Computed values

[r2SCAN+rVV10] LiCmPo2 (space group R-3m): atomic volume = 31.5 Å^3/atom
[r²SCAN] Sn₃Cu₂Ca₃ (space group C2/m, no. 12): atomic volume = 24.2 Å^3/atom
[r²SCAN] Co₄La₃ (space group Immm, no. 71): atomic volume = 21.9 Å^3/atom
[r²SCAN] Ir₂Ca₂P (space group C2/c, no. 15): atomic volume = 19.8 Å^3/atom
[r2SCAN+U] TiMnCa₂O₆ (space group I4/m, no. 87): atomic volume = 10.7 Å^3/atom
[r²SCAN] Zn₄Mg₂La (space group I4/mmm, no. 139): atomic volume = 19.4 Å^3/atom
[r²SCAN] Ga₅ZnIr₆ (space group Immm, no. 71): atomic volume = 13.7 Å^3/atom
[r²SCAN] In₃Pt₄Ba₂Ge (space group P-4m2, no. 115): atomic volume = 23.7 Å^3/atom
[r²SCAN] SnCuYSe₃ (space group Cmcm, no. 63): atomic volume = 23.8 Å^3/atom
[r²SCAN] Ce2CoNi2 (space group C2/m): atomic volume = 17.2 Å^3/atom
[r²SCAN] RhCa₃C₄ (space group C2/m, no. 12): atomic volume = 16.0 Å^3/atom
[r²SCAN] CdCa₂O₂Cl₂ (space group C2/m, no. 12): atomic volume = 19.9 Å^3/atom
[r²SCAN] ZnBa₃ON₂ (space group P4/mmm, no. 123): atomic volume = 22.1 Å^3/atom
[r²SCAN] MoLaN₃ (space group Pm, no. 6): atomic volume = 13.5 Å^3/atom
[r2SCAN+rVV10] AuAgTe₂ (space group Immm, no. 71): atomic volume = 26.4 Å^3/atom
[r²SCAN] Cu₃NiLa₂ (space group Pmm2, no. 25): atomic volume = 20.2 Å^3/atom
[r²SCAN] CrNiB3 (space group Cmcm): atomic volume = 7.8 Å^3/atom
[r²SCAN] Zn₃AgTi₂ (space group P4/mmm, no. 123): atomic volume = 15.4 Å^3/atom
[r2SCAN+rVV10] PtKRbP₂ (space group Cmcm, no. 63): atomic volume = 27.3 Å^3/atom
[r²SCAN] Ru₅Sc₂SiB₂ (space group P4/mbm, no. 127): atomic volume = 12.8 Å^3/atom
[r2SCAN+rVV10] Ag₃K₃As₂ (space group R-3m, no. 166): atomic volume = 26.9 Å^3/atom [expt.: volume = 27.64 Å³/atom (diffraction)]
[r²SCAN] Ba₂B₆O₁₃H₄ (space group P2₁, no. 4): atomic volume = 9.9 Å^3/atom [expt.: volume = 9.86 Å³/atom (296 K, diffraction)]
[r²SCAN] Rh₄Sr₃As₄ (space group Pmmm, no. 47): atomic volume = 20.7 Å^3/atom
[r²SCAN] Y2Ni4CuSb3 (space group P-4m2): atomic volume = 17.9 Å^3/atom